Calculated properties

- Pt2SnBi (Pmmn), (100) surface, 8.4 Å film: PBEsol vacuum work function 4.5 eV
- tetragonal Ce4Te3SeF4 (No. 107): SevenNet-0 (machine-learned potential) V/N 23 Å³ per atom
- tetragonal AlCoV2 (No. 139), neutral vanadium-on-Al antisite, relative to the pure elements, supercell of 32 atoms: PBEsol formation energy 1.0 eV
- trigonal V2Nb4C3(10-10) (No. 157), 18.2 Å slab: r2SCAN surface energy per unit area 3.2 J m-2
- M-YTaO4 (C2/c): HLE17 calculated max. energy gap near EF 4.279 eV, calculated HOMO-LUMO energy gap ΔEHL 4.279 eV [observed: optical gap 5.0 eV (single crystal, absorption edge from Tauc plots of polarized transmittance)]
- monoclinic WTi3Ge4Si4 (No. 3): PBEsol DOS within ~0.4 eV of EF 0.380 states/eV per atom
- tetragonal Al2Ru3TaTi4(110) (No. 99), 6.4 Å slab: BEEF-vdW vacuum work function 4.6 eV
- trirutile Ta2NiO6(100), 7.1 Å slab: HSE06 maximum local spin moment 1.755 μB